Calculated properties

crystal	space group	system	experimental value	theory	remark	result
SnSi7C8	Pm	neutral missing Si atom (site 4 of 7), 32-atom cell, chemical potentials of the pure elements	-	PET-OMat-S (machine-learned potential)	-	E_form 6.77 eV
WMoC	P3m1	neutral interstitial W, 27-atom simulation cell	-	GGA-PBEsol	-	displacement d_max of the most displaced host atom 2.177 Å
cubic ScN	-	neutral C interstitial, 54-atom simulation cell	-	GGA-PBE	doubtful: the moment doesn't fit the electron count, so bands are partly filled on this k-mesh	net spin magnetisation per cell 0.547 μ_B; maximum local spin moment 0.024 μ_B
AgAl(11-20) slab	R-3m	13.3-Å-thick slab	-	r²SCAN+SOC	-	work function 4.38 eV
B2 CoTi	Pm-3m	(110) surface, 8.4 Å film	-	r²SCAN	doubtful	density of states within about 0.2 eV of the Fermi energy 0.548 states/eV per atom; spin polarization near the Fermi level 22.26 %; maximum local spin moment 1.350 μ_B
In2GaP2As	Imm2	(010) surface, 12.3 Å film	-	GGA-PBEsol	-	average nearest-neighbor distance ⟨dNN⟩ 2.437 Å; film thickness (nucleus to nucleus) 10.51 Å; shortest interatomic contact 2.358 Å
FeB-type TiB	-	Hf dopant on a Ti site, 25% Hf doping	-	SCAN	-	density of states within about 0.4 eV of the Fermi energy 0.495 states/eV per atom
SbTe	P-3m1	-	a = 4.26, c = 23.9 Å (BiSe type)	PBE+D3(BJ)	-	a-axis length 4.295 Å; c-axis lattice parameter 23.33 Å
wurtzite LiF	-	H dopant on a F site, 1 out of 18	-	GGA-PBEsol	-	a-axis length 3.100 Å; c-axis lattice parameter 4.795 Å; average nearest-neighbor distance at the 4-coordinate dopant site 1.879 Å; relative change in volume per atom 0.006 %
InAlN2	R3m	neutral interstitial In, 28-atom simulation cell	-	GGA-PBE	-	displacement d_max of the most displaced host atom 1.560 Å
In2GaAlAs4	Pm	-	-	GGA-PBE	-	atomic volume 26.6 Å³ per atom
BeZn2S2Te(010) slab	Imm2	5.9-Å-thick slab	-	r²SCAN	-	γ_surf 0.51 J m⁻²
L11 PtCu	R-3m	neutral missing Cu atom, 32-atom cell, Cu-rich growth conditions	-	SevenNet-0 (machine-learned potential)	-	E_form 1.10 eV
SrCaTi2O6(100) slab	I-42m	10.8-Å-thick slab	-	r²SCAN	-	ionisation energy 6.52 eV
AlGa3N4	Cm	-	AlGa3N4 (alloy, P63mc): band gap = 3.95 eV (film, 106 nm, 300 K, spectroscopic ellipsometry)	GGA-PBEsol	-	theoretical band gap 2.36 eV
HfOS(001) slab	P213	11.3-Å-thick slab	-	GGA-PBEsol	-	average nearest-neighbor distance ⟨dNN⟩ 2.164 Å; film thickness (nucleus to nucleus) 9.773 Å; shortest interatomic contact 1.898 Å
InAl3N4	P3m1	-	-	r²SCAN	-	theoretical band gap 1.84 eV
WMoS2Se2	-	two-dimensional crystal	-	r²SCAN	doubtful	E_vac − E_CBM 4.45 eV
GaAl3As4	R3m	(11-20) surface, 10.0 Å film	-	PBE+D3	-	ionisation energy 5.09 eV
MgBe3O4	Cm	-	-	GGA-PBE	-	compression modulus 171 GPa
CoCrS2Br2	Pmm2	sheet, 2 layers	-	rVV10	doubtful	work function 5.90 eV
chalcopyrite CuGaSe2(110) slab	I-42d	7.9-Å-thick slab	-	PW91	doubtful: it includes the strain energy of another functional's geometry	γ_surf 0.41 J m⁻²
LiGaS2(11-20) slab	P3m1	15.2-Å-thick slab	-	PBE0@PBE	-	E_vac − E_CBM 3.68 eV
Al2InGaSe4	-	neutral missing Se atom (next to 2 Al and 1 Ga) in a sheet, 32-atom simulation cell	-	GGA-PBE	-	theoretical largest Eg near the Fermi energy 1.120 eV; theoretical E_gap (HOMO-LUMO) 1.120 eV
MgZnO2(11-20) slab	P3m1	8.2-Å-thick slab	-	DFT-LDA	-	E_vac − E_CBM 4.09 eV
SnSi2Ge3	Cm	-	-	PET-OMat-S (machine-learned potential)	-	Hill shear modulus 40.23 GPa; Young's modulus E in the Hill approximation 98.47 GPa; Poisson's ratio (Voigt–Reuss–Hill average) 0.224; Vickers hardness (empirical model) 6.075 GPa; longitudinal wave velocity of the polycrystalline aggregate 5.032 km s⁻¹; transverse sound velocity vt of the polycrystalline aggregate 3.002 km s⁻¹
LiZnPS4	I-4	(100) surface, 8.6 Å film	-	HSE06@PBE	-	theoretical Eg^dir 3.954 eV
ZnAl2(001) slab	Immm	4.2-Å-thick slab	-	MACE-MPA-0 (machine-learned potential)	-	γ_surf 0.93 J m⁻²
K3TaO8	I-42m	-	-	HSE	-	theoretical largest Eg near the Fermi energy 5.423 eV; theoretical E_gap (HOMO-LUMO) 5.423 eV
SnSi4C5	R3m	neutral C vacancy (site 4 of 5), 40-atom cell	-	PBE+D3	doubtful: the moment doesn't fit the electron count, so bands are partly filled on this k-mesh	theoretical largest Eg near the Fermi energy 0.627 eV; theoretical E_gap (HOMO-LUMO) 0.000 eV
Hg3Zn2SeTe4	R3m	-	-	MACE-MPA-0 (machine-learned potential)	-	atomic volume 32.8 Å³ per atom
Hf2TiC3(010) slab	Cmmm	13.5-Å-thick slab	-	PET-OMat-S (machine-learned potential)	-	γ_surf 1.67 J m⁻²